Formula; Space group; Case; Functional; Remark; Result; expt.
MoCrN2; No. 25; Cr_Mo (q = 0) center, 32-atom cell, from the pure elements; PET-OMat-S (machine-learned potential); -; defect formation enthalpy ΔHf -0.4 eV; -
ZrPtSi; Pnma; neutral N interstitial, 24-atom cell; PBE; -; largest displacement magnitude among host-lattice atoms 0.258 Å; -
Zn2CdS2Te; No. 156; Cl_S center (site 1 of 4), 1 in 12; PBE+D4; doubtful: it includes the strain energy of another functional's geometry; ΔE_sub 0.9 eV; -
MnO; -; (110) film, about 9 Å thick, with Fe for the outermost Mn; PBEsol; -; magnetization M 2.1 μ_B/atom; -
NbS2Cl2; C2/m; sheet, 1 layer; r2SCAN; -; electron affinity χ 4.0 eV; -
Ga2InAs3; No. 44; (100) surface plane, 6.1 Å film; HSEsol; -; computed energy band gap 0.8 eV; -
CdSnO2; -; 2D slab; PBEsol; -; "lattice parameter a 4.089 Å; mean NN distance 2.193 Å; vertical distance between the top and bottom atoms 1.725 Å; average distance d_avg from Cd to the 4 nearest atoms 2.164 Å"; -
delafossite CoPdO2; -; (10-10) surface plane, 5.0 Å film; r2SCAN; -; computed energy band gap 0.0 eV; bulk CoPdO2 (delafossite, R-3m): band gap = 0 eV (metallic, no gap)
NbTaLiKO6; No. 146; -; PBEsol; -; electron band mass 0.81 m_0; -
Al5PAs4; No. 160; (11-20) surface plane, 6.0 Å film; WC; doubtful: it includes the strain energy of another functional's geometry; surface formation energy 0.9 J m-2; -
spinel Cr2CdS4; No. 227; -; LDA; -; computed energy gap between occupied and unoccupied states 0.039 eV; -
PbCdTi2; No. 139; Cd_i (q = 0) center, 32-atom cell, from the pure elements; PBEsol; doubtful: it includes the strain energy of another functional's geometry; defect formation enthalpy ΔHf 3.0 eV; -
hcp Cu; No. 194; (0001) surface plane, 10.3 Å film; WC; -; average DOS within approximately ±0.2 eV of the Fermi level 0.353 states/eV per atom; -
ZnMgO2; No. 156; (11-20) surface plane, 9.8 Å film; PBEsol; -; surface formation energy 1.2 J m-2; -
K3Sb; No. 194; (0001) surface plane, 16.0 Å film; PET-OMat-S (machine-learned potential); -; surface formation energy 0.2 J m-2; -
PtSn4; Ccce; -; PBEsol; -; "lattice parameter a 6.426 Å; unit cell dimension b 11.36 Å; unit-cell parameter c 6.421 Å; density 9.492 g/cm^3; mean NN distance 2.787 Å; shortest nearest-neighbor distance 2.787 Å"; a = 6.418, b = 11.366, c = 6.384 Å (orthorhombic PtSn4, Ccce setting, diffraction refinement, on the paper's own axes)